Computed values

Q: What does DFT-r2SCAN give for LaLu$_3$O$_6$ (Pmn2$_1$)?
A: The formation energy from the elements is -3.70 eV per atom.

Q: What does DFT-PBEsol give for Li$_3$Zr$_3$PdPt$_2$Ga$_3$ (Imm2)?
A: The formation energy from the elements is -0.80 eV per atom.

Q: What does LAK give for LaYGe$_2$ (Amm2)?
A: The formation energy from the elements is -0.83 eV per atom.

Task: estimate the SOGGA result for SrLaCu$_2$P$_2$ (P$\bar{3}$m1).
Answer: formation energy from the elements -0.93 eV per atom

Task: estimate the DFT-r2SCAN result for AgInSeTe (R3m).
Answer: formation energy from the elements -0.39 eV per atom

Q: What does DFT-r2SCAN give for TiSn$_3$S$_6$Se$_2$ (C2/m)?
A: The formation energy from the elements is -0.68 eV per atom.

Task: estimate the r2SCAN+SOC result for ZrPd (P4/nmm).
Answer: formation energy from the elements -0.62 eV per atom
Experiment gives ZrPd (Cm) a formation enthalpy of -122.6 kJ/mol (high-temperature mixing calorimetry at 1400 K).

Task: estimate the LAK result for Ca$_4$Ir$_2$Pt$_2$C$_3$N (Fmmm) (remark: doubtful: it includes the strain energy of another functional's geometry).
Answer: formation energy from the elements -0.52 eV per atom

Q: What does r2SCAN+D3(BJ) give for Zn$_2$SnSiP$_4$ (I$\bar{4}$)?
A: The formation energy from the elements is -0.32 eV per atom.

Task: estimate the DFT-r2SCAN result for PbSiO4 (Cmmm).
Answer: formation energy from the elements -1.70 eV per atom

Q: What does DFT-r2SCAN give for NaLi$_2$Se$_9$ (Imm2)?
A: The formation energy from the elements is -0.45 eV per atom.

Task: estimate the vdW-DF2 result for trigonal Na2ThBr6 (P-31m).
Answer: formation energy from the elements -2.03 eV per atom